With r²SCAN+rVV10, we obtain for LiUI$_{6}$ (space group C2, No. 5) a volume of 39.6 Å³ per atom.
Calculations on Tutton's salt Cs$_{2}$Mg(SO$_{4}$)$_{2}$·6H$_{2}$O with r2SCAN yield a volume of 11.7 Å³ per atom. Measurements on Cs2Mg(SO4)2·6H2O (P21/c) find a volume of 11.77 Å³/atom (293 K, diffraction).
With r2SCAN, we obtain for Ca$_{2}$AcNbN$_{4}$ (space group Pmn2$_{1}$, No. 31) a volume of 18.3 Å³ per atom.
Calculations on Mg$_{3}$InSe$_{4}$ (space group P$\bar{4}$3m, No. 215) with r²SCAN+rVV10 yield a volume of 27.9 Å³ per atom.
Calculations on C18H14O (space group P-1) with r²SCAN+rVV10 yield a volume of 9.3 Å³ per atom.
With r2SCAN, we obtain for ZrTi4Pd5 (space group P4/mmm) a volume of 16.0 Å³ per atom.
Calculations on Rb2PbP2S6 (space group R-3m) with r²SCAN+rVV10 yield a volume of 28.0 Å³ per atom.
With r2SCAN, we obtain for fcc cobalt a volume of 10.8 Å³ per atom. Experiment gives Co (Fm-3m) a volume of 11.17 Å³/atom (diffraction).
With r²SCAN+rVV10, we obtain for C$_{7}$H$_{16}$ClNO$_{4}$ (space group P2$_{1}$, No. 4) a volume of 8.0 Å³ per atom.
With r2SCAN, we obtain for LaPr$_{2}$SmO$_{4}$Se$_{3}$ (space group Amm2, No. 38) a volume of 20.4 Å³ per atom.
With r2SCAN, we obtain for SrRhSn$_{3}$ (space group I4mm, No. 107) a volume of 25.7 Å³ per atom.
Calculations on silver pyrosilicate (space group P2/c, No. 13) with r2SCAN yield a volume of 13.4 Å³ per atom. When it is measured, the volume is 13.57 Å³/atom (diffraction).
With r2SCAN, we obtain for CaAu$_{6}$Zn$_{4}$ (space group P$\bar{6}$m2, No. 187) a volume of 17.9 Å³ per atom.
With r²SCAN+rVV10, we obtain for KP$_{2}$HS$_{6}$ (space group C2/c, No. 15) a volume of 24.8 Å³ per atom.
With r2SCAN, we obtain for LaPt$_{2}$Au$_{10}$ (space group Fmmm, No. 69) a volume of 18.9 Å³ per atom.
Calculations on Fr$_{2}$NiCl$_{4}$ (space group I4/mmm, No. 139) with r²SCAN+U+rVV10 yield a volume of 30.3 Å³ per atom.
Calculations on YAu$_{2}$Zn$_{9}$ (space group I4$_{1}$/amd, No. 141) with r2SCAN yield a volume of 16.0 Å³ per atom.
With r²SCAN+rVV10, we obtain for GdSbAt$_{6}$ (space group C2, No. 5) a volume of 45.2 Å³ per atom.
With r2SCAN, we obtain for TaAu (space group P4/nmm, No. 129) a volume of 17.6 Å³ per atom.
Calculations on Ba2RhPdSn4 (space group Amm2) with r2SCAN yield a volume of 27.3 Å³ per atom.
Calculations on NaLi$_{2}$TlI$_{4}$ (space group I$\bar{4}$2m, No. 121) with r²SCAN+rVV10 yield a volume of 40.4 Å³ per atom.
Calculations on Li3Tl3MnCl8 (space group R-3m) with r²SCAN+U+rVV10 yield a volume of 24.0 Å³ per atom.
With r²SCAN+rVV10, we obtain for Ca3MgBr2Cl6 (space group C2/m) a volume of 27.1 Å³ per atom.
Calculations on La$_{6}$As$_{3}$SeS$_{2}$ (space group C2/m, No. 12) with r²SCAN+rVV10 yield a volume of 27.8 Å³ per atom.
With r2SCAN, we obtain for Hf$_{2}$PdAu$_{6}$ (space group C2/m, No. 12) a volume of 17.8 Å³ per atom.
Calculations on Fe17Ni12 (space group I-43m) with r2SCAN yield a volume of 11.5 Å³ per atom.
Calculations on Na$_{5}$SnAs$_{3}$ (space group P2$_{1}$/c, No. 14) with r2SCAN yield a volume of 24.5 Å³ per atom. Experiment gives it a volume of 24.83 Å³/atom (diffraction).
With r2SCAN, we obtain for HgPd2PtO6 (space group Cmmm) a volume of 11.8 Å³ per atom.
With r2SCAN, we obtain for Pd2Au (space group Immm) a volume of 15.8 Å³ per atom.
With r2SCAN, we obtain for La$_{2}$RhAg (space group R$\bar{3}$m, No. 166) a volume of 28.6 Å³ per atom.
With r2SCAN, we obtain for Ag$_{7}$S$_{2}$BrCl$_{2}$ (space group Imm2, No. 44) a volume of 23.5 Å³ per atom.
Calculations on Ti$_{3}$Mo (space group Immm, No. 71) with r2SCAN yield a volume of 16.6 Å³ per atom.